cubic MoNiCa₂O₆ (Fm3̄m) was studied in LAK, where its magnetic moment per atom equals 0.20 Bohr magnetons per atom.
orthorhombic ZrNbGe₂Si₈ (Amm2) was studied in r2SCAN, where its mean atomic volume equals 17.4 Å³/atom.
Within SCAN, monoclinic Li₃SbNi₂O₆ (C2/m) (C2/m atomic arrangement with 56% mixed pairs) is found to have a magnetic moment per atom of 0.33 Bohr magnetons per atom.
A sheet of CuTeMoO6 was studied in r2SCAN, where its highest spin moment of any atom equals 0.698 μ_B.
Within PET-OMat-S (machine-learned potential), cubic ZnAu (Fd3̄m) (constrained to the LiZn lattice) (remark: without LO-TO splitting) is found to have a highest optical phonon frequency at Γ of 182 cm-1.
rhombohedral Bi₃In₅ (R3m) was studied in PBE+D3(BJ), where its density of electronic states g(E) within roughly 0.2 eV on either side of the Fermi level equals 0.494 states/eV per atom.
Within r2SCAN+D3(BJ), GeBr4 (P21/c) is found to have a unit-cell edge length a of 10.13 Å, a lattice parameter b of 6.745 Å, a lattice parameter c of 10.25 Å, a D_calc of 3.806 g cm⁻³, a mean nearest-neighbor separation of 2.281 Å and a cell angle beta (conventional cell) of 102.2 °. Experimentally, it has a = 10.183, b = 6.779, c = 10.292 Å (single crystal, 93 K, single-crystal X-ray diffraction, on the paper's own axes).
Within LDA, Pb3ZrTi2O9 (Pm) (remark: doubtful: it includes the strain energy of another functional's geometry) is found to have an enthalpy of formation of -2.68 eV per atom.
Within PET-MAD-S 1.6 (machine-learned potential), monoclinic WZrSe₄ (Pc) is found to have a lowest zone-center optical phonon frequency (negative if imaginary) of 47.07 cm-1.
tetragonal Au₈O₃S (P4̄2m) was studied in PBE (remark: doubtful: it includes the strain energy of another functional's geometry), where its enthalpy of formation equals 0.09 eV per atom.
orthorhombic ZrHfMgBaO₆ (Pmmm) was studied in PBEsol, where its enthalpy of formation equals -3.05 eV per atom.
Ca3ZnS4 (Pm-3m) was studied in PBEsol, where its mean atomic volume equals 21.0 Å³/atom.